First-principles data

- Ag, +1.5% equibiaxial strain in (111), other strain components zero: PBEsol+D3(BJ) calculated band gap 0.00 eV [expt.: unstrained Ag (Fm-3m): band gap = 0 eV (a metal, no gap)]
- triclinic C6H8N10O10 in #2, (001)-plane biaxial strain: +1%: rVV10 energy relative to the unstrained cell 0.186 meV/atom, mean in-plane stress, positive in tension 0.285 GPa
- Co2Pt2NiAl in C2/m, -3% uniaxial strain along [001]: DFT (PBEsol) lattice constant a 8.221 Å, lattice constant b 3.751 Å, lattice constant c 5.059 Å, density 13.35 g/cm³, mean distance to the nearest neighbour 2.522 Å, shortest distance from Al to its first shell of neighbours 2.529 Å
- rhombohedral In2CdSiO6 in #146, +1.5% [0001] uniaxial strain: DFT (r2SCAN) lattice constant a 5.394 Å, lattice constant c 26.87 Å, density 6.859 g/cm³, mean distance to the nearest neighbour 1.914 Å, shortest distance from In to its first shell of neighbours 2.077 Å, longest distance from In to its first shell of neighbours 2.336 Å
- Na3NiO2 in P42/mnm, spins ferromagnetic: DFT (PBEsol) formation energy -1.06 eV/atom
- tetragonal Ti4NbN5 in #139: DFT (PBEsol) bulk modulus 307 GPa
- tetragonal CdPbF4 in #123, P = 20 GPa: PBEsol+D3(BJ) calculated band gap 3.00 eV
- hexagonal LaGe4C4 in #187: DFT (r2SCAN) volume 19.8 Å³/atom
- tetragonal ZnNi8 in #139: DFT (LDA) density of states within about 0.2 eV of the Fermi level 1.652 states/eV per atom, spin polarisation near the Fermi level -64.07 %, largest spin moment on one atom 0.467 μB
- half-Heusler BiNiEr in #216: PET-OMat-S (machine-learned potential) formation energy -0.65 eV/atom
- cubic UNaK2I6 in #225: DFT (PBEsol) (remark: doubtful) electron effective mass 4.92 m_e
- Mn2CoFe3 in Cmmm: PBEsol+DMFT largest lasting moment of a d shell in the paramagnet 0.710 μB, largest instantaneous moment of a d shell 2.164 μB, mass enhancement of the quasiparticles 1.841